Calculated properties

formula & space group & case & theory & remark & mean atomic volume [Å^3/atom] & experiment \\
\hline
NaPSeTe & P3m1, No. 156 & at 4.5 GPa & MACE-MPA-0 (machine-learned potential) & - & 28 & - \\
L12 Ni$_3$Si & - & - & GFN1-xTB (tight binding) & - & 13 & - \\
Ge$_3$PdPt$_3$Si & Pm, No. 6 & - & DFT (r2SCAN) & - & 16 & - \\
InN & F$\bar{4}$3m, No. 216 & -4.5% biaxial strain in the (001) plane & DFT (PBE) & - & 15 & unstrained InN (P63mc): volume 15.39 Å³/atom (diffraction) \\
MoTi & Cmmm, No. 65 & +0.5% biaxial strain in the (001) plane & EAM (force field) & doubtful: it relaxed to a cell whose proportions differ from the given one's by over 8% & 17 & - \\
ordered PbS$_{0.875}$Se$_{0.125}$ & P2/m, No. 10 & -0.75% biaxial strain in the (001) plane & DFT (r2SCAN) & - & 27 & - \\
ordered Ga$_{0.5}$Al$_{0.5}$Sb & R3m, No. 160 & - & PBEsol+D3(BJ) & - & 28 & - \\
Hg$_2$MgSeTe$_2$ & P3m1, No. 156 & - & DFT (LDA) & - & 31 & - \\
GaIn$_5$P$_6$ & P3m1, No. 156 & - & PET-OMat-S+D3(BJ) (machine-learned potential) & - & 25 & - \\
ordered Mg$_{0.2}$Cd$_{0.8}$Ag & P4/mmm, No. 123 & -3% biaxial strain in the (110) plane & DFT (PBEsol) & - & 17 & - \\
MgNb2Se6 & P42/mnm & - & SevenNet-0 (machine-learned potential) & - & 25 & - \\
rock-salt LaS & Fm-3m & - & DFT (r2SCAN) & - & 26 & volume 24.24 Å³/atom (diffraction) \\
CsCl-type AlCo & - & +4.5% uniaxial strain along [111] & EAM (force field) & - & 11 & - \\
zinc-blende AlP & - & - & SevenNet-0 (machine-learned potential) & - & 21 & - \\
Ca$_5$Cr$_5$O$_{14}$ & P$\bar{3}$m1, No. 164 & - & PBE+U & - & 13 & - \\
O$_3$Y$_2$ & P4$_2$/mcm, No. 132 & - & DFT (LDA) & - & 15 & O3Y2 (Ia-3): volume 14.87 Å³/atom (diffraction) \\